Calculated properties

[GAM] Ba3Sc2HfO9 [P-3m1], neutral missing barium atom (site 1 of 2), 30-atom simulation cell, with respect to the elemental phases: formation energy E_f = 8.23 eV
[mBEEF] Sc3S2 [R-3c], (0001) surface, 11.7 Å film (remark: doubtful: it includes the strain energy of another functional's geometry): surface energy per unit area = 1.11 J/m²
[HSE12s] KHI2 [I4/mcm], (100)-oriented surface, film thickness 11.8 Å: ionization potential (IP) = 6.66 eV
[DFT (r2SCAN)] Hg2Zn2Se3Te [P-4m2], neutral Zn-on-Se antisite (next to 4 Zn), 32-atom cell: average nearest-neighbor outward relaxation at the defect site = 0.064 Å, maximum displacement of a host atom from its unrelaxed position = 0.118 Å
[DFT-LDA] hexagonal ZrO [P-62m], (10-11) surface, 10.4 Å film: density of states within about 0.2 eV of the Fermi energy = 0.287 states/eV per atom
[DFT (PBEsol)] Li2MnBr5 [Cm]: computed energy gap between occupied and unoccupied states = 0.750 eV
[DFT (PBEsol)] Ta2AlC MAX phase [P63/mmc], Cd substituting for Al, 1 in 8: density of states within about 0.4 eV of the Fermi energy = 0.327 states/eV per atom
[DFT (PBEsol)] FePd6Au5 [Cmmm], (010) surface, 11.9 Å film: magnetic moment = 0.37 μB/atom
[DFT (r2SCAN)] Ca5Mg [P-6m2], neutral interstitial hydrogen, 24-atom host supercell, Mg-rich regime: formation energy E_f = -0.95 eV
[DFT (PBEsol)] InCrO3 [R-3], (0001)-oriented surface, film thickness 9.4 Å: maximum local spin moment = 2.459 μ_B
[BLYP] InAu2SbBi2 [R3m]: computed band gap = 0.00 eV
[HSE06+D3(BJ)] α-SnO [P4/nmm] (remark: doubtful: the result may owe much to the strain of another method's geometry): computed band gap = 0.29 eV [experiment: band gap 0.7 eV]
[DD-PBE0] orthorhombic Ba2SiO4 [Pnma]: computed largest Eg near the Fermi energy = 7.458 eV, computed energy gap between occupied and unoccupied states = 7.458 eV
[LDA (VWN)] InGaTeS [Pm]: computed band gap = 0.34 eV
[HISS+SOC] BaTiF6 (barium hexafluorotitanate) [R-3m], (11-20)-oriented surface, film thickness 14.8 Å: computed band gap = 7.83 eV
[r2SCAN+rVV10] MnFeSi2 [P4/mmm], neutral Fe-on-Mn antisite, 32-atom cell (remark: doubtful: a missing or small moment may come from starting with too little spin, or none): density of states within about 0.4 eV of the Fermi energy = 0.664 states/eV per atom
[LMBJ] Mg10SeSTe8 [C222]: hole effective mass (harmonic mean over directions) = 0.645 m₀
[PET-OMat-S (machine-learned potential)] Sc8BiSbSe6 [Cmmm]: E_form = -1.35 eV/atom
[PBEsol+DMFT] D019 MoCo3 [P63/mmc]: largest persistent d-electron local moment in the paramagnet = 0.238 μ_B, max. instantaneous d moment = 1.767 μ_B
[HISS] Au4In2SnSb [I4/mmm], (100) surface, 11.2 Å film: computed band gap = 0.00 eV
[DFT (r2SCAN)] SrAcO2I [I4mm], bromine dopant on an iodine site, substitution level 1/5: lattice parameter a = 4.293 Å, c = 13.84 Å, average distance from the dopant site to its 22 nearest neighbors = 4.065 Å, relative variation of the volume per atom = -1.185 %
[r2SCAN+D3(BJ)] Sn7ZnO8 [Amm2], neutral missing tin atom (site 5 of 5), supercell of 32 atoms: average nearest-neighbor outward relaxation at the defect site = 0.163 Å, maximum displacement of a host atom from its unrelaxed position = 0.237 Å
[DFT (PBEsol)] AgAuPdSn [F-43m], (110) surface, 13.8 Å film (remark: doubtful: the cells may differ in a second way, such as a distortion that only some of them made, so their differences needn't come from the stated change): surface energy per unit area = 0.84 J/m²
[HSEsol] In2GaAs3 [C2221], (110)-oriented surface, film thickness 5.7 Å: computed minimum direct band gap = 1.127 eV